Computed values

MACE-MPA-0 (machine-learned potential) gives orthorhombic Y₅SbP₄ (Immm, no. 71) a formation energy of -1.51 eV per atom.
AM05 gives hexagonal PtCo₂Cu₃ (P6̄m2, no. 187) a net magnetic moment μ of 0.60 μB per atom.
PBEsol predicts that orthorhombic GaNbO₄ (Cmcm, no. 63) (remark: doubtful) has an average electron effective mass of 0.78 m₀.
MACE-MPA-0 (machine-learned potential) gives Ti2VMo2 (R-3m) a mean atomic volume of 15.6 Å³ per atom.
MACE-MPA-0 (machine-learned potential) predicts that monoclinic KHTe (P2₁/m, no. 11) has a mean atomic volume of 31.4 Å³ per atom.
r2SCAN+D3(BJ) gives monoclinic Nb₃VO₁₀ (Pm, no. 6) a formation energy of -2.70 eV per atom.
rev-vdW-DF2 gives monoclinic AgAu₂TeSe₃I (Cm, no. 8) (+3% [001] uniaxial strain) (remark: doubtful: it relaxed to a cell whose proportions differ from the given one's by over 8%) a strain energy of 0.148 meV per atom and a σ (uniaxial, tension positive) of 0.082 GPa.
r2SCAN predicts that Y6Al2C (Fm-3m) has a mean atomic volume of 25.4 Å³ per atom.
SCAN0 gives trigonal Ge₂IBr₃ (P3̄m1, no. 164) a calculated VBM–CBM gap of 3.46 eV.
r2SCAN predicts that VAuGa (P-62m) (on the lattice of VIrGa) has a N(E) within ~0.2 eV of EF of 0.778 states/eV per atom, a near-EF spin polarization of 77.45 % and a largest local magnetic moment (spin contribution) of 2.264 μB.
PBEsol predicts that rhombohedral Hg₅Se₂Te₃ (R3m, no. 160) (+0.75% [11̄00] uniaxial strain) has a frequency of the lowest Γ-point optical mode (negative values denote imaginary frequencies) of 15.97 cm⁻¹.
r2SCAN predicts that cubic HgNi (Pm3̄m, no. 221) (-2.25% biaxial strain parallel to (001)) has a N(E) within ~0.2 eV of EF of 0.587 states/eV per atom, a ⟨vF⟩ of 5.545 10⁵ m/s, a strain energy of 1.377 meV per atom and an average in-plane stress (σxx + σyy)/2 (tensile > 0) of -0.268 GPa.
HSE06 gives BaSr2Sb2 (P-3m1) a calculated VBM–CBM gap of 0.87 eV.
PBEsol gives rhombohedral LaCoCu₂ (R3m, no. 160) a N(E) within ~0.2 eV of EF of 0.882 states/eV per atom, a ⟨vF⟩ of 2.918 10⁵ m/s, an arithmetic mean of the Voigt and Reuss shear moduli of 30.31 GPa, a modulus of elasticity (Hill average) of 81.36 GPa, an elastic stiffness c11 of 164.9 GPa and an elastic stiffness c12 of 52.51 GPa.
r2SCAN gives ScLaAl2Si2 (P-3m1) a ρ(300 K) of 28.3 micro-ohm cm.
PBEsol+DMFT gives rhombohedral Zr₂VFe₃ (R3̄m, no. 166) (at a pressure of 12 GPa) a max. long-lived d moment (PM state) of 0.572 μB, a maximum short-time (τ = 0) d-shell moment of 1.883 μB and a quasi-particle mass in units of the bare band mass of 1.641.
r2SCAN gives monoclinic NiAl₃ (C2/m, no. 12) (+2% [100] uniaxial strain) a mean atomic volume of 13.9 Å³ per atom.
HSE06+D3(BJ) gives Pt3SSe5 (R3) (remark: doubtful: it relaxed to a cell whose proportions differ from the given one's by over 8%) a calculated VBM–CBM gap of 0.00 eV.
r2SCAN+D3(BJ)-ATM gives KLiTl2O2 (Cm) a harmonic average of the effective mass of holes over crystal directions of 1.508 m₀.
r2SCAN predicts that orthorhombic Cs₃Au₂I (Immm, no. 71) (-1% [001] uniaxial strain) (remark: without LO-TO splitting) has a maximum zone-center phonon frequency (no LO-TO splitting) of 84 cm⁻¹.
In experiments on K2PdBr4 (P4/mmm), the optical gap is 1.82 eV (single crystal, 8 K, optical absorption). DD-PBE0 predicts that K2PdBr4 (I4/mmm) has a calculated VBM–CBM gap of 4.31 eV.
LDA predicts that rhombohedral RbAsTe₂ (R3m, no. 160) has a calculated VBM–CBM gap of 0.67 eV.
PET-MAD-S 1.6+D3(BJ) (machine-learned potential) gives rhombohedral InTe (R3m, no. 160) (under biaxial strain of -4.5% in the (0001) plane, other dimensions fixed) (remark: without LO-TO splitting) a maximum zone-center phonon frequency (no LO-TO splitting) of 226 cm⁻¹.
r2SCAN predicts that trigonal ScHf₃N₂S₂ (P3m1, no. 156) has a phonon-induced electrical resistivity parallel to the basal plane at 300 K of 31.58 micro-ohm cm, a phonon-limited electrical resistivity ρc at 300 K of 84.74 micro-ohm cm, an electron-phonon interaction constant lambda of 0.603 and a conduction-electron mean free path at 300 K of 4.205 nm.